Simulation summary

HSE06+D3 predicts that PdSn2S6 (space group #162) has a net moment of 0.00 μB per atom.
r2SCAN gives cristobalite-type boron orthophosphate (space group #82) an energy of formation of -2.47 eV per atom.
r2SCAN gives Ca7Pd3O12 (space group C2) a bulk modulus of 118 GPa.
HSE06 gives phe-beryllium phosphorus nitride a calculated least direct gap of 5.88 eV.
r²SCAN+rVV10 predicts that Ag2HgZn2 (space group R-3m) has a volume of 16.8 Å³ per atom.
r²SCAN, for the best-conducting or the mean polarisation predicts that Mg2Cu3Zn (space group #194) has an energy of the lowest plasmon for the best-conducting or the mean polarisation of 11.91 eV.
Boltzmann equation in r²SCAN predicts that GeSi8As7 (space group #10) (temperature: 300) has a mean lattice thermal conductivity at 300 K by the Boltzmann equation in r2SCAN of 23.69 W/(m K), a lattice thermal conductivity in its worst direction at 300 K by the Boltzmann equation in r2SCAN of 2.67 W/(m K), a ratio of the best direction's lattice thermal conductivity to the worst's at 300 K by the Boltzmann equation in r2SCAN of 18.37, a mean width of the phonons, as a share of their frequency, at 300 K by the Boltzmann equation in r2SCAN of 0.37 % and a share of the lattice thermal conductivity that is tunnelling between modes at 300 K by the Boltzmann equation in r2SCAN of 0.47 %.
r²SCAN+rVV10 predicts that SbNOF8 (space group P1) (no spin) has an energy of formation of -1.63 eV per atom.
r2SCAN predicts that HfIr3H (space group #123) has an energy of formation of -0.59 eV per atom.
r2SCAN predicts that the (11-20) facet of barium hexafluoropalladate(IV) (space group #166) has an ionization potential of 8.53 eV.
Boltzmann equation in PET-MAD, on a structure that the potential relaxed and DFT didn't, with Al's mass set to 9 gives L21 Fe2VAl (temperature: 300, mass of: Al, mass: 9.0) a mean lattice thermal conductivity at 300 K by the Boltzmann equation in a learned potential, with one element's mass changed of 202.05 W/(m K), a lattice thermal conductivity in its best direction at 300 K by the Boltzmann equation in a learned potential, with one element's mass changed of 202.05 W/(m K), a lattice thermal conductivity in its worst direction at 300 K by the Boltzmann equation in a learned potential, with one element's mass changed of 202.05 W/(m K), a ratio of the best direction's lattice thermal conductivity to the worst's at 300 K by the Boltzmann equation in a learned potential, with one element's mass changed of 1.00, a mean lattice thermal conductivity with one isotope of each element at 300 K by the Boltzmann equation in a learned potential, with one element's mass changed of 230.36 W/(m K) and a mean width of the phonons, as a share of their frequency, at 300 K by the Boltzmann equation in a learned potential, with one element's mass changed of 0.10 %.
ensemble Monte Carlo (on r²SCAN's valleys corrected by HSE06) predicts that ZnBeS2 (space group #25) (bands: hse06, direction: fastest, kelvin: 300, field: 100, length: 50) has an electron mobility along the field by Monte Carlo of 250 cm²/(V s).
a fit to the RPA's screening (on r²SCAN's bands) gives LaSn6Ru3IrTe6 (space group #146) an inverse range of the screening of 1.29 Å⁻¹.
HSE06 gives alpha-trizinc diphosphide (space group #137) (carriers: both) a complexity factor of the holes in HSE06 of 3.5, an assured complexity factor of the holes in HSE06 of 3.5, a least vertical distance from the holes' band to the next, near its edge, in HSE06 of 0.01 eV and a mean mass of the heavier carrier in HSE06 of 0.46 mₑ.
PBEsol predicts that Ca7YPd8 (space group #221) has a resistivity at 300 K of 9.2 μΩ cm.
r²SCAN+U predicts that TlCuO (space group #87) has a bulk modulus of 24 GPa.
r2SCAN gives Al6O3(PO4)4 (space group #5) a volume of 12.8 Å³ per atom.
r²SCANh predicts that barium zinc oxysulfide (space group #63) has a volume of 19.5 Å³ per atom. In experiments on it, the volume is 19.47 Å³/atom (240 K, diffraction).
r²SCAN+U gives beta-Sr2VO4 a largest atomic moment of 0.72 μB, a magnetisation of 0.00 T and a lead of parallel spins over the best other order of -2 meV per magnetic atom.
r2SCAN gives V2MoC3 (space group #194) (spin-orbit: if heavy) a resistivity at 300 K of a square wire 8 nm wide in r2SCAN, with any correction for spin-orbit coupling of 40.3 μΩ cm.
HSE06 predicts that Rb2SrBeI4Br2 (space group #36) has a calculated least direct gap of 5.04 eV and a calculated band gap with spin-orbit coupling of 4.79 eV.
HSE06 predicts that CaV4O11 (space group #63) (temperature: 300) has a lattice thermal conductivity in its best direction at 300 K by the Boltzmann equation in HSE06 of 3.47 W/(m K), a mean lattice thermal conductivity with one isotope of each element at 300 K by the Boltzmann equation in HSE06 of 1.95 W/(m K), a share of the heat-carrying phonons' scattering that is by four-phonon collisions at 300 K by the Boltzmann equation in HSE06 of 34.0 %, a free path beyond which half of the heat is carried at 300 K by the Boltzmann equation in HSE06 of 2.7 nm, a lattice thermal conductivity along a at 300 K by the Boltzmann equation in HSE06 of 3.47 W/(m K) and a lattice thermal conductivity along b at 300 K by the Boltzmann equation in HSE06 of 0.77 W/(m K).
r²SCAN+rVV10 predicts that IrPt3Ag4As (space group #38) has an energy of formation of 0.00 eV per atom.
r²SCAN+rVV10 gives Zn6GaAlSb4Te5 (space group #4) a calculated least direct gap of 1.35 eV.